First-principles data

Q: What does rigid-ion Morse (force field) give for orthorhombic Sr₂BaO₃ (Immm, orthorhombic)?
A: The shear modulus (Hill average) is 21.86 GPa, the Young's modulus (Hill average) is 57.97 GPa, the Poisson's ratio (Hill average) is 0.326, the longitudinal speed of sound in a polycrystal is 4.049 km/s, the transverse speed of sound in a polycrystal is 2.058 km/s and the elastic Debye temperature is 255.9 K.

Task: estimate the HISS result for L12 InPt₃ (Pm3̄m, cubic) (-0.8% (111) biaxial strain).
Answer: calculated band gap 0.00 eV
In experiments on unstrained InPt3 (Cu3Au type, Pm-3m), the band gap is 0 eV (a metal, no gap).

Q: What does DFT-r2SCAN give for inverse Heusler CoMn₂Si (remark: doubtful; without LO-TO splitting)?
A: The highest zone-center phonon frequency is 322 cm⁻¹.

Task: estimate the PET-OMAD-S (machine-learned potential) result for trigonal ScLiSe₂ (P3̄m1, trigonal).
Answer: formation energy -1.61 eV per atom

Task: estimate the DFT-PBEsol result for cubic GeP₂ (Pa3̄, cubic) (at 16 GPa).
Answer: volume 15.2 Å³ per atom

Q: What does DFT-PBEsol give for monoclinic Ba₄AsSe₂Br (P2/m, monoclinic)?
A: The lowest optical phonon at the zone centre (negative if imaginary) is 48.36 cm⁻¹.

Q: What does Stillinger-Weber (force field) give for orthorhombic ordered Zn₀.₅Cd₀.₂₅Hg₀.₂₅S₀.₇₅Se₀.₂₅ (Amm2, orthorhombic) (+2.25% (100) biaxial strain) (remark: without LO-TO splitting)?
A: The highest zone-center phonon frequency is 423 cm⁻¹.

Task: estimate the PET-MAD-S 1.6 (machine-learned potential) result for triclinic ordered PtSn₀.₇₅Si₀.₂₅S (P1, triclinic).
Answer: volume 18.8 Å³ per atom

Task: estimate the DFT-r2SCAN result for cubic La₄O (Pm3̄m, cubic).
Answer: density of states within about 0.2 eV of the Fermi level 1.079 states/eV per atom

Q: What does TM give for cubic InIrZrMg (F4̄3m, cubic)?
A: The formation energy is -0.51 eV per atom.

Task: estimate the DFT (LDA) result for tetragonal NiCo₄Sc₅ (P4/mmm, tetragonal) (uniaxial strain ∥ [100]: +1.6%).
Answer: net magnetic moment 0.01 μB per atom

Q: What does DFT (LDA) give for D022 Ni₃V (+1.5% biaxial strain in (001), no Poisson relaxation)?
A: The density of states within about 0.2 eV of the Fermi level is 0.693 states/eV per atom and the mean Fermi velocity is 2.631 10⁵ m/s.

Q: What does DFT-r2SCAN give for Pd (Fm-3m)?
A: The resistivity at 300 K is 9.5 μΩ cm.
Measurements on it find a resistivity of 11 μΩ cm (bulk).

Task: estimate the PBEsol+DMFT result for trigonal ordered Hf₀.₅Ti₀.₅SnC₂ (P3m1, trigonal) (-3% (112̄0) biaxial strain).
Answer: calculated band gap 1.11 eV

Task: estimate the SCAN result for tetragonal AlTaW₂ (P4₂/mmc, tetragonal) (remark: doubtful: it includes the strain energy of another functional's geometry).
Answer: formation energy -0.13 eV per atom

Task: estimate the DFT-r2SCAN result for orthorhombic CuLaBaS₃ (Cmcm, orthorhombic).
Answer: volume 25.3 Å³ per atom

Task: estimate the DFT-PBEsol result for GaSi2Ge (R3m).
Answer: elastic Debye temperature 276.5 K

Task: estimate the vdW-DF-cx result for Rb4SSe (P4/mmm) (-1% biaxial strain in the (001) plane).
Answer: energy relative to the unstrained cell 0.974 meV/atom and mean in-plane stress, positive in tension -0.375 GPa

Task: estimate the r2SCAN+D3(BJ)-ATM result for monoclinic ordered Sn₀.₅Ge₀.₅S₂ (Pc, monoclinic).
Answer: formation energy -0.47 eV per atom

Task: estimate the DFT-PBEsol result for rhombohedral ordered In₀.₇₅Al₀.₂₅As (R3m, rhombohedral) (uniaxial strain ∥ [112̄0]: +1.6%).
Answer: volume 27.0 Å³ per atom

Task: estimate the rev-vdW-DF2 result for hexagonal AlTaIn₂B₈ (P6/mmm, hexagonal).
Answer: formation energy 0.01 eV per atom

Task: estimate the DFT-r2SCAN result for hexagonal RbBr (P6₃/mmc, hexagonal).
Answer: volume 41.5 Å³ per atom
In experiments on RbBr (Fm-3m), the volume is 40.65 Å³/atom (diffraction).

Task: estimate the DFT-r2SCAN result for tetragonal AlCuBr₄ (I4̄, tetragonal).
Answer: formation energy -1.12 eV per atom

Q: What does LDA+SOC give for trigonal Zr₃S₅Te (P3m1, trigonal) (uniaxial strain ∥ [112̄0]: +3%, transverse dimensions constant)?
A: The density of states within about 0.2 eV of the Fermi level is 0.210 states/eV per atom.

Task: estimate the SG4 result for W2Al (I4/mmm).
Answer: calculated band gap 0.00 eV

Q: What does optB86b-vdW give for tetragonal HgNiYGe₂ (I4̄m2, tetragonal)?
A: The volume is 18.9 Å³ per atom.

Q: What does DFT-PBEsol give for Be2ZnHgS4 (P-42m)?
A: The formation energy is -0.74 eV per atom.

Task: estimate the DFT-PBEsol result for orthorhombic ordered K₀.₇₅Rb₀.₂₅Cl (Cmmm, orthorhombic) (remark: without LO-TO splitting).
Answer: highest zone-center phonon frequency 152 cm⁻¹

Q: What does DFT-PBEsol give for tetragonal Al₄ScSb₅ (I4̄, tetragonal)?
A: The mean electronic relative permittivity is 11.90 and the long-wavelength refractive index (mean over directions) is 3.449.

Task: estimate the LMBJ result for KSr2NSe (P4/mmm) (remark: doubtful: the gap is so narrow that the bands may be inverted).
Answer: mean electron effective mass 0.30 electron masses

Task: estimate the DFT-PBEsol result for orthorhombic Mg₃SnSeTe₃ (Pmm2, orthorhombic) (remark: doubtful).
Answer: mean electronic relative permittivity 6.934 and long-wavelength refractive index (mean over directions) 2.633

Q: What does DFT-r2SCAN give for HfThCl8 (I-4m2) (+1% biaxial strain in the (110) plane)?
A: The calculated band gap is 3.77 eV.